DFT results

GW (G₀W₀@PBE) gives rock-salt strontium telluride a calculated bandgap energy of 2.66 eV. In the lab, SrTe (Fm-3m) shows a smallest direct gap of 3.6 eV (optical spectroscopy).
r2SCAN meta-GGA gives cubic ruthenium ditelluride a calculated bandgap energy of 0.28 eV. Experiment gives it a band gap of 0.39 eV (single crystal, optical absorption).
HSE06@PBE gives the (100) surface of CaLaAlO4 (space group I4mm) (7.4 Å film) a calculated bandgap energy of 4.54 eV.
HSE06@PBE gives a (100)-oriented surface of zinc metastannate (ZnSnO<sub>3</sub>) (space group #12) (12.6 Å film) a calculated bandgap energy of 2.23 eV. Measurements on ZnSnO3 (phase not stated) find a band gap of 3.5 eV (1e+20 carriers per cm³).
PBE0@PBE predicts that a (010)-oriented surface of yttria (Y<sub>2</sub>O<sub>3</sub>) (space group #56) (18.2 Å film) has a calculated bandgap energy of 4.28 eV. Experiment gives bulk Y2O3 (Ia-3) a band gap of 5.7 eV.
PBEsol+D3(BJ) predicts that a (110)-oriented surface of magnesia (MgO) (space group #225) (7.5 Å film) has a calculated bandgap energy of 1.90 eV. In the lab, bulk MgO (rock-salt, Fm-3m) shows a band gap of 7.8 eV (approximate).
HSE06@PBE gives a sheet of InTe (space group P-6m2) (2 layers) a calculated bandgap energy of 1.57 eV. When InTe (P63/mmc) is measured, the band gap is 1.8 eV (film, 2 layers, scanning tunnelling spectroscopy).
DFT (PBEsol) gives the KTiS<sub>2</sub>(11-20) surface (space group #166) (5.5 Å film) a calculated bandgap energy of 0.00 eV.